Boltzmann equation in r2SCAN+rVV10 run on kochkarite (PbBi4Te7) (P-3m1, trigonal) finished: off-diagonal fraction κOD/κL at 300 K (BTE, r2SCAN) = 11.97 %, κph anisotropy ratio (max/min, 300 K, r2SCAN-BTE) = 2.93, lattice contribution to the thermal conductivity along the least conducting axis at 300 K, calculated by solving the BTE with the r²SCAN functional = 0.53 W m-1 K-1, average relative linewidth ⟨Γ/ω⟩ at 300 K from the r2SCAN phonon Boltzmann equation = 2.32 %, mean κ_lat at T = 300 K obtained by solving the phonon Boltzmann equation with r2SCAN force constants = 1.20 W m-1 K-1 [measured: thermal conductivity 0.52 W/(m K) (along c, 295 K, less the electrons' part, phonon part of the measured thermal conductivity)]
r2SCAN, of the electrons alone, at long wavelengths run on Rb2CdSnO4 (I-4, tetragonal) finished: Δn = 0.036, n = 1.818